First-principles data

CoBr2 [P-3m1] was studied in optB88-vdW, where its elastic stiffness constant C33 equals 29.6 GPa, its elastic stiffness constant C44 equals 7.3 GPa and its elastic stiffness constant C66 equals 17.1 GPa.

Within revTPSS, orthorhombic YNiC₂ (yttrium nickel carbide) [Amm2, No. 38] is found to have a formation energy from the elements of -0.4 eV/atom.

Within rev-vdW-DF2, rhombohedral Tl₂S (thallium sulfide) [R3, No. 146] is found to have a V/N of 30 Å³ per atom. Experiment gives it a volume of 28.91 Å³/atom (diffraction).

Within r2SCAN+rVV10, CuSiO3·H2O [R-3] is found to have an elastic stiffness constant C33 of 178 GPa, an elastic stiffness constant C44 of 43.5 GPa and an elastic stiffness constant C66 of 42.6 GPa.

monoclinic NaCeP₂Se₆ [P2₁/c, No. 14] was studied in DFT-HSE06, where its magnetic moment per atom equals 0.1 μB per atom.

rutile-type FeF₂ was studied in revTPSS, where its V/N equals 12 Å³ per atom. In the lab, FeF2 (P42/mnm) shows a volume of 12.17 Å³/atom (diffraction).

trigonal EuMg₂Sb₂ (europium magnesium antimonide) [P3̄m1, No. 164] was studied in r2SCANh, where its a-axis lattice constant equals 4.700 Å and its unit cell dimension c equals 7.753 Å. In the lab, EuMg2Sb2 (P-3m1) shows a = 4.695, c = 7.724 Å (X-ray diffraction).

zircon GdVO₄ was studied in HSEsol, where its elastic stiffness constant C33 equals 337 GPa, its elastic stiffness constant C44 equals 47.6 GPa and its elastic stiffness constant C66 equals 14.8 GPa.